Computed values

[GGA-PBEsol] 3R beta-CuCNS in R3m: volume = 16.6 Å³ per atom; vs observed: CuCNS (Pbca): volume 16.53 Å³/atom (diffraction)
[GGA-PBEsol] BTO in Amm2, No. 38, strained +3% in shear between [010] and [100] (remark: doubtful): hole mass (harmonic mean over directions) = 1.205 m_e
[GGA-PBEsol] SnPb2SiSb4 in I-4, No. 82, 3 GPa: volume = 26.1 Å³ per atom
[r²SCAN+D4] Cd3SbCl3 in Pm, No. 6: volume = 32.5 Å³ per atom
[GGA-PBEsol] Hg4Au in I4/mmm, No. 139: density of states within about 0.2 eV of the Fermi level = 0.401 states/eV per atom
[WC] GaNiCo2 in P4/mmm, No. 123: density of states within about 0.2 eV of the Fermi level = 1.248 states/eV per atom, mean Fermi velocity = 1.751 10⁵ m/s, spin polarisation near the Fermi level = -78.08 %, largest spin moment on one atom = 1.441 μB
[GGA-PBEsol] Mg6Hg2S7Se in P3m1, No. 156: formation energy = -1.08 eV per atom
[HSE] AuCs2Sb in Cmcm, No. 63: calculated smallest direct gap = 1.834 eV, hole mass (harmonic mean over directions) = 1.262 m_e
[r²SCAN] 3R-cuprous aluminate, +1% [0001] uniaxial strain: electron effective mass = 0.70 electron masses
[rMS-RPBEl] C7H7NO2Te4 in P21/c, No. 14: hole mass (harmonic mean over directions) = 1.431 m_e
[rev-vdW-DF2] MnCa2I6 in P-31m, No. 162: elastic constant C44 = 5.09 GPa, largest spin moment on one atom = 4.346 μB, magnetocrystalline anisotropy (positive for an easy axis) = -0.007 meV/atom, magnetocrystalline anisotropy per volume (positive for an easy axis) = -0.028 MJ/m³, orbital moment of the most magnetic element = 0.027 μB, Poisson's ratio (Hill average) = 0.270
[r²SCAN+D3(BJ)] C5H4N2O2 in P21/m, No. 11, -3% strain along the [010] axis, no transverse cell relaxation (remark: doubtful): electron effective mass = 2.98 electron masses
[vdW-DF] Hf4Ca3SrSb8 in R-3m, No. 166, 6 GPa: density of states within about 0.4 eV of the Fermi level = 0.227 states/eV per atom
[r²SCAN] GaIn2Mg3Ba3 in P-62m, No. 189, +1% (11-20) biaxial strain: lattice constant a = 8.217 Å, lattice constant c = 5.138 Å, density = 4.378 g/cm³, mean distance to the nearest neighbour = 3.262 Å, shortest distance from Ba to its first shell of neighbours = 3.423 Å, longest distance from Ba to its first shell of neighbours = 4.286 Å
[HSE] Y4Na4Ba in I4/mmm, No. 139: volume = 36.8 Å³ per atom
[SevenNet-l3i5 (machine-learned potential)] In3AgP2Te2 in P-4m2, No. 115: elastic constant C44 = 20.53 GPa, Poisson's ratio (Hill average) = 0.311, longitudinal speed of sound in a polycrystal = 3.603 km/s, transverse speed of sound in a polycrystal = 1.886 km/s, elastic Debye temperature = 201.0 K